First-principles data

LiMnPO4 [Cmcm]
functional: DD-r2SCANH
remark: not the ground state
calculated largest energy gap near the Fermi level: 6.444 eV
calculated HOMO-LUMO energy gap ΔE_HL: 6.444 eV
maximum local spin moment: 4.648 μ_B
lab value: LiMnPO4 (olivine, Pnma): ordered moment 5.2 μB (for Mn, neutron diffraction)

CaLa2ThN4 [I4/mmm]
functional: MS1
calculated largest energy gap near the Fermi level: 0.474 eV
calculated HOMO-LUMO energy gap ΔE_HL: 0.474 eV

AlSCl, neutral Cl-on-S antisite in a sheet, 36-atom cell
functional: PBEsol
calculated largest energy gap near the Fermi level: 3.110 eV
calculated HOMO-LUMO energy gap ΔE_HL: 0.000 eV

SnGeO4 [Cmmm], Al_Sn, x_Al = 25%
functional: HSE06
calculated largest energy gap near the Fermi level: 2.793 eV
calculated HOMO-LUMO energy gap ΔE_HL: 0.000 eV
maximum local spin moment: 0.245 μ_B

AuCuGa2O4 [P-6m2], Pt substituting for Cu, 1 in 4
functional: LDA+U
remark: doubtful: the moment doesn't fit the electron count, so bands are partly filled on this k-mesh
calculated largest energy gap near the Fermi level: 0.558 eV
calculated HOMO-LUMO energy gap ΔE_HL: 0.000 eV

Hf3ZrO8 [Amm2], neutral V_O (site 5 of 6), periodic cell with 24 atoms
functional: B1WC
calculated largest energy gap near the Fermi level: 3.179 eV
calculated HOMO-LUMO energy gap ΔE_HL: 2.306 eV

Ba2Bi2Se5 [P-3m1], neutral Bi_Se (next to 6 Ba), periodic cell with 36 atoms
functional: HSE06+D3(BJ)
calculated largest energy gap near the Fermi level: 0.524 eV
calculated HOMO-LUMO energy gap ΔE_HL: 0.000 eV
total magnetization of the cell: 1 μ_B

CdZn3O4 [Pmn21], Mg_Cd, substitution level 1/4
functional: HSE06
calculated largest energy gap near the Fermi level: 2.237 eV
calculated HOMO-LUMO energy gap ΔE_HL: 2.237 eV
lab value: CdZn3O4 (alloy, P63mc): band gap 2.46 eV (film, near-band-edge luminescence)

PbCdSTe [Pmm2]
functional: HISS+SOC
calculated largest energy gap near the Fermi level: 0.474 eV
calculated HOMO-LUMO energy gap ΔE_HL: 0.474 eV

LiZnPO4 [I-4]
functional: RS-DDH
calculated largest energy gap near the Fermi level: 8.076 eV
calculated HOMO-LUMO energy gap ΔE_HL: 8.076 eV

1T-HfSe2 [P-3m1]
functional: SCAN
calculated largest energy gap near the Fermi level: 0.777 eV
calculated HOMO-LUMO energy gap ΔE_HL: 0.777 eV
lab value: band gap 1.13 eV (1T octahedral layered)

LiH3O2 [C2/m]
functional: HSE03
calculated largest energy gap near the Fermi level: 6.545 eV
calculated HOMO-LUMO energy gap ΔE_HL: 6.545 eV